Simulation summary

TaMoN2 in Pmma, orthorhombic / PBEsol / bulk elastic modulus: 365 GPa
ordered In0.5Ga0.5Te in R-3m, rhombohedral / LDA / N(E) within ~0.2 eV of EF: 0.407 states/eV per atom / average Fermi velocity: 9.692 10⁵ m/s
Hg3S2Te in Imm2, orthorhombic / PET-OMAD-S (machine-learned potential) / formation energy: -0.15 eV per atom
MgV2S6 in C2/m, monoclinic, (001) in-plane biaxial strain of +1.5% / HSE06 / theoretical Eg^dir: 1.550 eV
ordered Cd0.375Hg0.25Zn0.375S in P3m1, trigonal, -3% equibiaxial strain in (0001), other strain components zero / PBEsol / lowest zone-centre optic mode frequency (negative when imaginary): 12.99 1/cm
B4NP2Sb in P3m1 / r2SCAN / theoretical bandgap energy: 0.00 eV
Ba2Se2S in P-1 / PBEsol / mean clamped-ion dielectric constant: 7.321 / isotropically averaged refractive index n(λ → ∞): 2.706
FePd2Cu in P4/mmm, tetragonal / LDA / magnetic moment: 0.87 μB per atom
V2RhPt in P4/mmm, tetragonal / HISS / average volume per atom: 13.4 Å³/atom
Co2NiIn2 in R3m, on the lattice of Co2NiAl2 / PBEsol / magnetic moment: 0.34 μB per atom
NaSbOCl4 in C2/m, monoclinic / r2SCAN+D3(BJ) / theoretical Eg^dir: 2.157 eV
Mg2Si2P3As in C2 / PET-OMAD-S (machine-learned potential) / bulk elastic modulus: 69 GPa
CsKIn2O2 in Cm / PBEsol / hole eff. mass (directional harmonic avg.): 1.123 m_0 / Hill shear modulus: 13.52 GPa / Young's modulus (Voigt–Reuss–Hill average): 34.01 GPa / Hill-averaged Poisson ratio: 0.258 / polycrystalline longitudinal elastic wave velocity vl: 2.933 km s⁻¹
PdAl2 in I4/mmm, tetragonal / optPBE-vdW / theoretical bandgap energy: 0.00 eV
ordered PbZnSe1.5Te0.5 in Cm, monoclinic / optPBE-vdW / hole eff. mass (directional harmonic avg.): 0.298 m_0
B2NP in P-4m2, tetragonal / MS2 / effective mass of electrons: 0.31 m_0
LuAlCl6 in C2, monoclinic / HSE06+D3 / ρ_calc: 3.235 g cm⁻³ / mean distance to the closest neighbouring atom: 2.364 angstrom / lattice parameter a: 6.372 angstrom / unit cell dimension b: 11.04 angstrom / c-axis length: 6.414 angstrom / β (conventional cell): 109.3 deg
Sr2SbBr in R-3m, rhombohedral / PBEsol / hole eff. mass (directional harmonic avg.): 0.416 m_0 / Hill shear modulus: 14.26 GPa / Young's modulus (Voigt–Reuss–Hill average): 35.89 GPa / single-crystal elastic constant C11: 49.55 GPa / single-crystal elastic constant C12: 17.93 GPa
CoGaSn in F-43m, cubic / PBEsol / bulk elastic modulus: 121 GPa
Be4ZnSe5 in R3m, rhombohedral / PBEsol (remark: doubtful) / κL along the c axis at 300 K: 15.30 W/m·K
VPt3 in Pm-3m, cubic, +3% axial strain in the [001] direction / WC / magnetic moment: 0.32 μB per atom [measured: unstrained VPt3 (Pm-3m): saturation moment per atom = 0.025 μB (4.2 K, high-field magnetization to 150 kOe)]
YPtAl in P-62m / vdW-DF-C09 / average volume per atom: 19.4 Å³/atom
YScIn in P4/nmm, tetragonal / r2SCAN+SOC / average volume per atom: 27.0 Å³/atom
MoNi2Al in P4/mmm, tetragonal, +3% [110]/[001] shear strain / r2SCAN / mean distance to the closest neighbouring atom: 2.469 angstrom / distance from nickel to the closest atom in its first coordination shell: 2.421 angstrom / largest Ni–ligand distance in the first coordination shell: 2.696 angstrom